Calculated properties

C15 YRh₂ by r2SCAN meta-GGA → V/N 18 Å³/atom; vs measured: volume = 17.49 Å³/atom (diffraction)
MAX-phase Ti₂GaN by PBE0 → second-order elastic constant C33 324 GPa, second-order elastic constant C44 134 GPa, second-order elastic constant C66 136 GPa